DFT results

orthorhombic Fe2CoPdNi4 (space group Pmmm) by SCAN → density of states within about 0.2 eV of the Fermi level 0.409 states/eV per atom, spin polarisation near the Fermi level -34.88 %, largest spin moment on one atom 3.154 μB
YAgOTe (space group R3m) by GGA-PBE → mean Fermi velocity 2.526 10⁵ m/s
orthorhombic cadmium manganite (CdMn2O4) (space group Fddd) by r²SCAN → net moment 0.0 μB per atom
tetragonal BaNi8P4 (space group I4/m) by GGA-PBE → net moment 0.0 μB per atom
cubic BaCuInH6 (space group F-43m) by PET-OMat-S (machine-learned potential) → energy of formation 0.0 eV per atom
MgO (space group Fm-3m) by AM05 → mean electron mass 0.33 electron masses
Cs2TeI6 (space group Fm-3m), +2% uniaxial strain along [111] by GGA-PBEsol → lattice constant a 11.66 Å, density 4.846 g/cm³, mean distance to the nearest neighbour 3.191 Å, shortest distance from Te to its first shell of neighbours 2.935 Å, longest distance from Te to its first shell of neighbours 2.935 Å, mean transverse strain -0.401 % [lab value: unstrained Cs2TeI6 (Fm-3m): a = 11.691 Å (single crystal, 293 K, single-crystal X-ray diffraction); unstrained Cs2TeI6 (cubic, Fm-3m): density = 4.7 g/cm³]
orthorhombic CaCoZnIn3 (space group Cmcm) by GGA-PBE → net moment 0.0 μB per atom
rhombohedral BiAlSe3 (space group R3c) by r2SCAN+D3(BJ) → mean electron mass 0.80 electron masses
CsLiS (space group P63/mmc) by r²SCAN → theoretical band gap 2.7 eV
rhombohedral ordered Mg0.2Zn0.8S (space group R3m), -1.5% biaxial strain in the (0001) plane by r²SCAN → static permittivity 8
hexagonal Zr6NiTe2 (space group P-62m), -1.6% biaxial strain in the (10-10) plane by DFT-LDA → lattice constant c 3.577 Å, density 8.022 g/cm³, mean distance to the nearest neighbour 2.748 Å, shortest distance from Ni to its first shell of neighbours 2.542 Å, longest distance from Ni to its first shell of neighbours 2.560 Å, strain normal to the (10-10) plane 1.322 %